Q: What does PBEsol give for TiCu (Pmma) (remark: without LO-TO splitting)?
A: The highest phonon wavenumber at q = 0 (without LO–TO splitting) is 276 cm-1.

Q: What does SevenNet-l3i5 (machine-learned potential) give for triclinic MgBeCu2F8 (P-1)?
A: The shear modulus (VRH average) is 35.39 GPa, the Hill-averaged Young's modulus is 92.50 GPa, the maximum phonon frequency at Γ (simulation cell) is 551.7 cm-1, the Poisson's ratio (Hill) is 0.307, the longitudinal acoustic velocity (polycrystalline average) is 5.591 km s⁻¹ and the polycrystalline transverse sound velocity is 2.952 km s⁻¹.

Q: What does r2SCAN give for PdPtSb (F-43m)?
A: The mass per unit volume is 11.82 g/cm3, the ⟨d_NN⟩ is 2.683 Å, the unit-cell parameter a is 6.195 Å and the average distance from the Pd site to its 4 nearest neighbors is 2.683 Å.

Task: estimate the PBEsol result for hexagonal SrMgAl4 (P6/mmm) (+2% uniaxial strain along [11-20], other dimensions held) (remark: doubtful: the k-mesh, or the interpolation on it, may be too coarse).
Answer: strain energy per atom 2.130 meV/atom and σ_uniaxial (tensile > 0) 1.713 GPa

Q: What does HSE06 give for orthorhombic yttrium orthoaluminate (YAlO3) (Imma) (-3% uniaxial strain along [100], other dimensions held)?
A: The computed energy gap is 6.0 eV.

Task: estimate the r2SCAN+rVV10 result for Y2AlInBr8 (P-1) (remark: without LO-TO splitting).
Answer: highest phonon wavenumber at q = 0 (without LO–TO splitting) 214 cm-1

Task: estimate the vdW-DF3-opt2 result for tetragonal LaAu2GeSi (I4mm).
Answer: computed energy gap 0.0 eV

Task: estimate the HSE06 result for r-boron nitride (at 3 GPa).
Answer: computed energy gap 5.2 eV
As measured, BN (3-layer polytype, R3m) at ambient pressure has an optical gap of 5.95 eV (8 K, micro-photoluminescence).